At the HSE06 level, Ge2 Hf1 O8 Zr1 (P-42m) shows a mean atomic volume of 11 Å³/atom. According to r2SCAN-L, Mg2 O3 Ta1 (P-3m1) has a mean atomic volume of 10 Å³/atom. According to PET-MAD-S 1.6 (machine-learned potential), F2 K1 O8 Rb1 Se2 (P1) (-1% isotropic strain within the (010) plane) has a mean atomic volume of 16 Å³/atom. According to HSE06, Au2 Pt1 Sc3 (P4/mmm) has a mean atomic volume of 19 Å³/atom. According to rMS-RPBEl, Br1 F2 Na1 (R-3m) (-3.6% isotropic strain within the (0001) plane) has a mean atomic volume of 20 Å³/atom. At the r²SCAN level, In4PAsSb2 (Pmm2) shows a mean atomic volume of 31 Å³/atom. At the LDA level, Ca1 Ge1 La1 Sn1 (Amm2) shows a mean atomic volume of 27 Å³/atom. According to r2SCAN+D3(BJ), C3H5N3O4 (Cc) (3 GPa) has a mean atomic volume of 8 Å³/atom. In the lab, C3H5N3O4 (Cc) at ambient pressure shows a volume of 9.47 Å³/atom (173 K, diffraction). According to optPBE-vdW, Al4 Ge2 Mn1 Y2 (I4/mmm) has a mean atomic volume of 19 Å³/atom. According to SevenNet-l3i5 (machine-learned potential), IrNi4 (Immm) has a mean atomic volume of 12 Å³/atom. At the PBEsol level, Al2 As3 In2 P1 (Cmmm) shows a mean atomic volume of 20 Å³/atom. According to PBEsol, Y3Cu4Ge4 (Immm) (-1.5% uniaxial strain along [001]) has a mean atomic volume of 17 Å³/atom. At the SevenNet-0 (machine-learned potential) level, Ba1 F6 Ru1 (R-3m) shows a mean atomic volume of 15 Å³/atom. At the LAK level, O6 Pb1 Si1 Ti2 (Fm-3m) (8 GPa) shows a mean atomic volume of 12 Å³/atom. According to r²SCAN, RbMg3CdP3 (Pmm2) has a mean atomic volume of 25 Å³/atom. At the MACE-MPA-0 (machine-learned potential) level, rhombohedral perovskite LaCoO3 shows a mean atomic volume of 12 Å³/atom. Measurements on LaCoO3 (Pm-3m) find a volume of 11.15 Å³/atom (diffraction). According to r²SCAN, YHf4Mn5 (P4/mmm) has a mean atomic volume of 18 Å³/atom. According to BEEF-vdW, Al1 Ni4 U1 (F-43m) (+2% isotropic strain within the (001) plane) has a mean atomic volume of 14 Å³/atom. According to PET-OMat-S (machine-learned potential), Cu1 Te2 V1 (P2_1/m) has a mean atomic volume of 23 Å³/atom. At the r²SCAN level, Al2 O6 Sr1 Zr1 (R32) shows a mean atomic volume of 10 Å³/atom. At the PBEsol level, Ba2Lu2O5 (Ima2) (-0.75% biaxial strain in the (100) plane) shows a mean atomic volume of 17 Å³/atom. According to PBEsol, Pb1 S1 Se1 Zn1 (R3m) has a mean atomic volume of 22 Å³/atom. At the PET-OMat-S (machine-learned potential) level, Mo1 N5 Zr4 (R-3m) shows a mean atomic volume of 12 Å³/atom. According to r2SCAN+SOC, Ga4 La1 Rh1 Si2 (P4/mmm) has a mean atomic volume of 18 Å³/atom. At the r²SCAN level, CdIn2GeAs4 (I-42m) shows a mean atomic volume of 27 Å³/atom. According to HSE06, Al5 Ru1 Ti4 (P4/mmm) has a mean atomic volume of 16 Å³/atom. At the HSE06 level, Ba1 Ni1 Sn2 (Cmcm) shows a mean atomic volume of 26 Å³/atom. According to PBEsol, As2 S2 Si1 V2 (P-6m2) has a mean atomic volume of 17 Å³/atom. At the PET-OMat-S (machine-learned potential) level, C3 Mo1 Si1 V1 (P3m1) shows a mean atomic volume of 12 Å³/atom. At the r²SCAN level, Co2 Pt1 Si3 Ti3 (Cm) shows a mean atomic volume of 15 Å³/atom. At the LDA level, C1 O2 (P4_2/mnm) (1 GPa) shows a mean atomic volume of 11 Å³/atom. In experiments on C1 O2 (Pa-3) at ambient pressure, the volume is 14.82 Å³/atom (150 K, diffraction). According to PET-OMat-S (machine-learned potential), K1 Na2 P1 (Pmmn) has a mean atomic volume of 29 Å³/atom.